{"formula": "Al3P2N", "sg": "P3m1, No. 156", "xc": "PET-OMAD-S (machine-learned potential)", "C44 [GPa]": 40.33, "polycrystalline Poisson's ratio ν (Hill average)": 0.307, "Vickers hardness (empirical model) [GPa]": 6.598, "polycrystalline longitudinal sound velocity [km/s]": 7.801, "transverse wave speed cT in a polycrystalline solid [km/s]": 4.115, "elastic-constant Debye temperature TD [K]": 534.5}
{"formula": "half-Heusler MgCuBi", "sg": "F-43m, No. 216", "xc": "DFT-PBEsol", "C44 [GPa]": 36.23, "polycrystalline Poisson's ratio ν (Hill average)": 0.283, "polycrystalline longitudinal sound velocity [km/s]": 3.736, "transverse wave speed cT in a polycrystalline solid [km/s]": 2.055, "elastic-constant Debye temperature TD [K]": 246.3}
{"formula": "ScP2", "sg": "P6/mmm, No. 191", "xc": "DFT-PBEsol", "C44 [GPa]": -4.86}
{"formula": "PbAs2O6", "sg": "P-31m, No. 162", "xc": "PET-OMAD-S (machine-learned potential)", "C44 [GPa]": 42.04, "polycrystalline Poisson's ratio ν (Hill average)": 0.299, "polycrystalline longitudinal sound velocity [km/s]": 5.425, "transverse wave speed cT in a polycrystalline solid [km/s]": 2.906, "elastic-constant Debye temperature TD [K]": 411.3}
{"formula": "Sc2AlC2", "sg": "I4/mmm, No. 139", "xc": "PET-OMAD-S (machine-learned potential)", "C44 [GPa]": 85.09, "polycrystalline Poisson's ratio ν (Hill average)": 0.193, "polycrystalline longitudinal sound velocity [km/s]": 8.623, "transverse wave speed cT in a polycrystalline solid [km/s]": 5.321, "elastic-constant Debye temperature TD [K]": 733.5}
{"formula": "aluminum diboride", "sg": "P6/mmm, No. 191", "xc": "PET-OMAD-S (machine-learned potential)", "C44 [GPa]": 26.81, "ω_max(Γ) of the simulation cell [cm⁻¹]": 952.2, "polycrystalline Poisson's ratio ν (Hill average)": 0.262}
{"formula": "delta′-LiAl3", "sg": "Pm-3m, No. 221", "xc": "DFT-PBEsol", "C44 [GPa]": 41.92, "orientationally averaged unscreened plasma frequency [eV]": 8.688, "direction-averaged resistivity scaling figure of merit (ρ0λ) [10⁻¹⁶ Ω m²]": 8.039, "polycrystalline Poisson's ratio ν (Hill average)": 0.234, "polycrystalline longitudinal sound velocity [km/s]": 7.396, "transverse wave speed cT in a polycrystalline solid [km/s]": 4.357}
{"formula": "TlSbTe2", "sg": "R-3m", "xc": "PET-OMAD-S (machine-learned potential)", "C44 [GPa]": 30.28, "polycrystalline Poisson's ratio ν (Hill average)": 0.276, "polycrystalline longitudinal sound velocity [km/s]": 2.762, "transverse wave speed cT in a polycrystalline solid [km/s]": 1.537, "elastic-constant Debye temperature TD [K]": 160.1}
{"formula": "SrGaSnH", "sg": "P3m1, No. 156", "xc": "PET-OMAD-S (machine-learned potential)", "C44 [GPa]": 30.54, "polycrystalline Poisson's ratio ν (Hill average)": 0.230, "polycrystalline longitudinal sound velocity [km/s]": 3.798, "transverse wave speed cT in a polycrystalline solid [km/s]": 2.248, "elastic-constant Debye temperature TD [K]": 268.1}
{"formula": "w-boron nitride", "xc": "PET-OMAD-S (machine-learned potential)", "C44 [GPa]": 313.9, "ω_max(Γ) of the simulation cell [cm⁻¹]": 1130, "polycrystalline Poisson's ratio ν (Hill average)": 0.129, "polycrystalline longitudinal sound velocity [km/s]": 15.53, "transverse wave speed cT in a polycrystalline solid [km/s]": 10.14, "elastic-constant Debye temperature TD [K]": 1834, "measured": "longitudinal speed of sound 16000 m/s (wurtzite, orientational average, inelastic X-ray scattering), transverse speed of sound 11450 m/s (wurtzite, orientational average, inelastic X-ray scattering), Debye temperature 1400 K (wurtzite, 300 K); BN (cubic, F-43m): Poisson's ratio 0.15"}
{"formula": "Fe2ZrSi2", "sg": "I4/mmm, No. 139", "xc": "PET-OMAD-S (machine-learned potential)", "C44 [GPa]": 96.31, "polycrystalline Poisson's ratio ν (Hill average)": 0.302, "polycrystalline longitudinal sound velocity [km/s]": 6.761, "transverse wave speed cT in a polycrystalline solid [km/s]": 3.602, "elastic-constant Debye temperature TD [K]": 504.0}
{"formula": "Sr2ZnP2", "sg": "I4/mmm", "xc": "DFT-PBEsol", "C44 [GPa]": -2.38}
{"formula": "molybdenum diboride", "sg": "P6/mmm, No. 191", "case": "constrained to the VB2 lattice", "xc": "DFT-PBEsol", "C44 [GPa]": 283.6, "orientationally averaged unscreened plasma frequency [eV]": 9.228, "Drude ħω_p (ab-plane component) [eV]": 8.754, "Drude plasma frequency for light polarized along c [eV]": 10.11, "direction-averaged resistivity scaling figure of merit (ρ0λ) [10⁻¹⁶ Ω m²]": 4.817, "bulk resistivity × MFP, basal plane [10⁻¹⁶ Ω m²]": 5.262}
{"formula": "HfNiSi", "sg": "F-43m, No. 216", "xc": "DFT-r2SCAN", "C44 [GPa]": 97.60, "polycrystalline Poisson's ratio ν (Hill average)": 0.255, "polycrystalline longitudinal sound velocity [km/s]": 5.677, "transverse wave speed cT in a polycrystalline solid [km/s]": 3.254, "elastic-constant Debye temperature TD [K]": 427.9}
{"formula": "chalcopyrite copper gallium diselenide", "sg": "I-42d, No. 122", "xc": "DFT-PBEsol", "C44 [GPa]": 42.12, "polycrystalline Poisson's ratio ν (Hill average)": 0.310, "polycrystalline longitudinal sound velocity [km/s]": 4.459, "transverse wave speed cT in a polycrystalline solid [km/s]": 2.340, "elastic-constant Debye temperature TD [K]": 280.1, "measured": "Debye temperature 275 K (chalcopyrite)"}
{"formula": "ordered CdSe0.25Te0.75", "sg": "P-4m2, No. 115", "xc": "PET-OMAD-S (machine-learned potential)", "C44 [GPa]": 19.54, "polycrystalline Poisson's ratio ν (Hill average)": 0.353, "polycrystalline longitudinal sound velocity [km/s]": 3.228, "transverse wave speed cT in a polycrystalline solid [km/s]": 1.537, "elastic-constant Debye temperature TD [K]": 161.1}
{"formula": "ordered InP0.5Sb0.5", "sg": "R3m, No. 160", "xc": "PET-OMAD-S (machine-learned potential)", "C44 [GPa]": 17.81, "polycrystalline Poisson's ratio ν (Hill average)": 0.317, "Vickers hardness (empirical model) [GPa]": 3.134, "polycrystalline longitudinal sound velocity [km/s]": 3.810, "transverse wave speed cT in a polycrystalline solid [km/s]": 1.973, "elastic-constant Debye temperature TD [K]": 212.2}
{"formula": "iridium", "xc": "DFT (LDA)", "C44 [GPa]": 294.8, "orientationally averaged unscreened plasma frequency [eV]": 10.98, "direction-averaged resistivity scaling figure of merit (ρ0λ) [10⁻¹⁶ Ω m²]": 3.615, "polycrystalline Poisson's ratio ν (Hill average)": 0.240, "polycrystalline longitudinal sound velocity [km/s]": 5.659, "transverse wave speed cT in a polycrystalline solid [km/s]": 3.308, "measured": "C44 256 GPa (fcc, 298 K), Poisson's ratio 0.262 (fcc, 298 K, annealed), longitudinal speed of sound 5.444 km/s (298 K, quasi-isotropic), transverse speed of sound 3050 m/s (fcc); Ir (Fm-3m): product of resistivity and mean free path 3.8 10⁻¹⁶ Ω m² (film, 295 K, by Fuchs' model, Fuchs-Sondheimer fit of resistivity against thickness)"}
{"formula": "ordered Cs0.5Rb0.5O3Br", "sg": "R3m, No. 160", "xc": "MACE-MPA-0 (machine-learned potential)", "remark": "doubtful: it relaxed to a cell whose proportions differ from the given one's by over 8%", "C44 [GPa]": 9.09, "ω_max(Γ) of the simulation cell [cm⁻¹]": 765.0, "E_mix (ref. RbO3Br and CsO3Br, both R3m) [meV/atom]": 2.516, "polycrystalline Poisson's ratio ν (Hill average)": 0.269, "polycrystalline longitudinal sound velocity [km/s]": 2.610, "transverse wave speed cT in a polycrystalline solid [km/s]": 1.468}
{"formula": "TiMo2", "sg": "P-3m1", "xc": "MACE-MPA-0 (machine-learned potential)", "C44 [GPa]": 99.24, "polycrystalline Poisson's ratio ν (Hill average)": 0.343, "polycrystalline longitudinal sound velocity [km/s]": 6.066, "transverse wave speed cT in a polycrystalline solid [km/s]": 2.963, "elastic-constant Debye temperature TD [K]": 394.5}
{"formula": "PbNb2O6", "sg": "P-31m", "xc": "PET-OMAD-S (machine-learned potential)", "C44 [GPa]": 34.94, "polycrystalline Poisson's ratio ν (Hill average)": 0.319, "polycrystalline longitudinal sound velocity [km/s]": 4.790, "transverse wave speed cT in a polycrystalline solid [km/s]": 2.471, "elastic-constant Debye temperature TD [K]": 339.5, "measured": "PbNb2O6 (Amm2): longitudinal speed of sound 3300 m/s, or 3.3 km/s (poled piezoelectric ceramic)"}
{"formula": "nitratine (sodium nitrate)", "sg": "R-3c, No. 167", "xc": "PET-OMAD-S (machine-learned potential)", "C44 [GPa]": 16.40, "polycrystalline Poisson's ratio ν (Hill average)": 0.271, "polycrystalline longitudinal sound velocity [km/s]": 4.638, "transverse wave speed cT in a polycrystalline solid [km/s]": 2.599, "elastic-constant Debye temperature TD [K]": 371.3, "measured": "C44 11.3 GPa (nitratine, single crystal, 298 K), longitudinal speed of sound 5.31 km/s (298 K)"}
{"formula": "beryllium", "sg": "P63/mmc, No. 194", "xc": "PET-OMat-S (machine-learned potential)", "C44 [GPa]": 143.3, "polycrystalline Poisson's ratio ν (Hill average)": 0.109, "polycrystalline longitudinal sound velocity [km/s]": 12.31, "transverse wave speed cT in a polycrystalline solid [km/s]": 8.154, "elastic-constant Debye temperature TD [K]": 1337, "measured": "C44 162.5 GPa (single crystal, 298 K, adiabatic), Poisson's ratio 0.05 (293 K), longitudinal speed of sound 12.89 km/s (isotropic), transverse speed of sound 8.71 km/s, Debye temperature 1390 K (0 K, calorimetric, low-temperature limit)"}
{"formula": "ordered Mg0.25Zn0.75O", "sg": "P-43m, No. 215", "xc": "DFT-PBEsol", "C44 [GPa]": 66.12, "polycrystalline Poisson's ratio ν (Hill average)": 0.368, "polycrystalline longitudinal sound velocity [km/s]": 6.211, "transverse wave speed cT in a polycrystalline solid [km/s]": 2.838, "elastic-constant Debye temperature TD [K]": 418.3}
{"formula": "WVC", "sg": "I-4m2, No. 119", "xc": "PET-OMAD-S (machine-learned potential)", "C44 [GPa]": 78.59, "polycrystalline Poisson's ratio ν (Hill average)": 0.324, "polycrystalline longitudinal sound velocity [km/s]": 5.501, "transverse wave speed cT in a polycrystalline solid [km/s]": 2.810, "elastic-constant Debye temperature TD [K]": 413.6}
{"formula": "nickeline (NiAs)", "sg": "P63/mmc", "xc": "PET-OMAD-S (machine-learned potential)", "C44 [GPa]": 53.21, "polycrystalline Poisson's ratio ν (Hill average)": 0.364, "polycrystalline longitudinal sound velocity [km/s]": 5.019, "transverse wave speed cT in a polycrystalline solid [km/s]": 2.320, "elastic-constant Debye temperature TD [K]": 323.1}
{"formula": "WAlC2", "sg": "P3m1, No. 156", "xc": "PET-MAD-S 1.6 (machine-learned potential)", "C44 [GPa]": 87.56, "polycrystalline Poisson's ratio ν (Hill average)": 0.370, "polycrystalline longitudinal sound velocity [km/s]": 5.304, "transverse wave speed cT in a polycrystalline solid [km/s]": 2.411, "elastic-constant Debye temperature TD [K]": 348.3}
{"formula": "scheelite-type lead molybdate", "xc": "PET-OMAD-S (machine-learned potential)", "C44 [GPa]": 23.86, "ω_max(Γ) of the simulation cell [cm⁻¹]": 848.4, "polycrystalline Poisson's ratio ν (Hill average)": 0.342, "polycrystalline longitudinal sound velocity [km/s]": 3.859, "transverse wave speed cT in a polycrystalline solid [km/s]": 1.889, "elastic-constant Debye temperature TD [K]": 257.7, "measured": "C44 26.4 GPa (single crystal, 293 K), Poisson's ratio 0.35, longitudinal speed of sound 3.66 km/s, transverse speed of sound 1.876 km/s (298 K, Hill average from single-crystal elastic constants, ultrasonic pulse), Debye temperature 190 K (from elastic constants)"}
{"formula": "BAl2As2Sb", "sg": "I-4m2, No. 119", "xc": "PET-OMAD-S+D3(BJ) (machine-learned potential)", "C44 [GPa]": 50.67, "polycrystalline Poisson's ratio ν (Hill average)": 0.293, "Vickers hardness (empirical model) [GPa]": 5.591, "polycrystalline longitudinal sound velocity [km/s]": 5.312, "transverse wave speed cT in a polycrystalline solid [km/s]": 2.874, "elastic-constant Debye temperature TD [K]": 347.4}
{"formula": "B2 nickel monoaluminide", "sg": "Pm-3m, No. 221", "xc": "DFT (LDA)", "C44 [GPa]": 134.3, "polycrystalline Poisson's ratio ν (Hill average)": 0.308, "polycrystalline longitudinal sound velocity [km/s]": 6.886, "transverse wave speed cT in a polycrystalline solid [km/s]": 3.628, "elastic-constant Debye temperature TD [K]": 537.1, "measured": "C44 116 GPa, Poisson's ratio 0.313 (298 K)"}
{"formula": "ordered In0.75Ga0.25P", "sg": "P-4m2, No. 115", "xc": "PET-OMAD-S (machine-learned potential)", "C44 [GPa]": 44.26, "polycrystalline Poisson's ratio ν (Hill average)": 0.292, "Vickers hardness (empirical model) [GPa]": 5.014, "polycrystalline longitudinal sound velocity [km/s]": 4.927, "transverse wave speed cT in a polycrystalline solid [km/s]": 2.672, "elastic-constant Debye temperature TD [K]": 307.7}
{"formula": "TiW2CN2", "sg": "P-6m2, No. 187", "xc": "SevenNet-0 (machine-learned potential)", "C44 [GPa]": 57.70, "polycrystalline Poisson's ratio ν (Hill average)": 0.398, "polycrystalline longitudinal sound velocity [km/s]": 6.203, "transverse wave speed cT in a polycrystalline solid [km/s]": 2.558, "elastic-constant Debye temperature TD [K]": 395.7}